O6RuW (R-3, No. 148)
functional: r2SCAN+rVV10
magnetization M: 0.00 μB/atom

Fe2O3 (C2/m, No. 12)
functional: r2SCAN+U+rVV10
formation energy: -1.66 eV per atom
measured: Fe2O3 (R-3c): formation enthalpy = -824.2 kJ/mol

Al2S4Zn (I-4, No. 82)
functional: r²SCAN
V/N: 20.9 Å^3/atom
measured: Al2S4Zn (Fd-3m): volume = 17.88 Å³/atom (diffraction)

As7Cr3 (Im-3m, No. 229), double counting: fixed, bands: pbesol, kelvin: 600
functional: PBEsol+DMFT at 600 K with a fixed double counting, paramagnetic
DMFT-calculated electronic gap of the paramagnet: 0.0 eV
DMFT mass enhancement: 1.37
γ_DMFT per f.u.: 47.1 mJ/(mol K²)
largest long-lived local moment of the paramagnet along a single axis from dynamical mean-field theory: 0.55 μB
maximum DMFT instantaneous local moment √⟨m_z²⟩: 2.00 μB